DFT results

With DD-RSH-CAM with spin-orbit coupling, we obtain for Si3As4 (I-42m, No. 121) a theoretical band-gap energy of 0.4 eV.
With HSE06, we obtain for Cu2SnSe2S (Cmc21, No. 36) a theoretical band-gap energy of 0.4 eV.
With r2SCAN+rVV10, we obtain for strontium dysprosium molybdenum oxide (Sr2DyMoO6) (P21/c, No. 14) (remark: 4f levels left out) a theoretical band-gap energy of 0.0 eV.
With r2SCAN, we obtain for KNa8Tl4 (I4/mmm) a theoretical band-gap energy of 0.0 eV.
Calculations on SrMg3SnN4 (Cm) with TASK yield a theoretical band-gap energy of 2.0 eV.
Calculations on Y3GaS6 (Cmc21) with DD-r2SCANH with spin-orbit coupling yield a theoretical band-gap energy of 3.5 eV. In the lab, it shows a band gap of 2.88 eV (powder, optical absorption edge).
With HSE06, we obtain for sodium copper hafnium selenide (NaCuHfSe3) (Pnma, No. 62) a theoretical band-gap energy of 1.1 eV. When NaCuHfSe3 (P21/m) is measured, the band gap is 1.3 eV (powder, diffuse reflectance).
With an optimally tuned hybrid with spin-orbit coupling, we obtain for defect chalcopyrite ZnGa2S4 a theoretical band-gap energy of 4.0 eV.
With r2SCAN+rVV10, we obtain for neodymium scandium telluride (NdScTe3) (Pnma, No. 62) (remark: 4f levels left out) a theoretical band-gap energy of 0.0 eV.
Calculations on InSI (I41/a, No. 88) with HSE06 yield a theoretical band-gap energy of 2.9 eV.
With r2SCAN+rVV10, we obtain for yttrium copper antimonide (Y4Cu3Sb8) (I-42m, No. 121) (spin polarization neglected) a theoretical band-gap energy of 0.0 eV.
With HSE06, we obtain for calcium lead telluride (CaPbTe2) (P4/mmm, No. 123) a theoretical band-gap energy of 1.4 eV.
Calculations on Zr3Tc2Zn (P4/mmm) with r2SCAN yield a theoretical band-gap energy of 0.0 eV.
Calculations on Ag2HgGeS4 (Pc, No. 7) with DD-r2SCANH with spin-orbit coupling yield a theoretical band-gap energy of 1.7 eV.
Calculations on ScHf2N3 (C2/m) with r2SCAN yield a theoretical band-gap energy of 0.0 eV.
Calculations on Pd5In2 (Ibam) with r2SCAN yield a theoretical band-gap energy of 0.0 eV.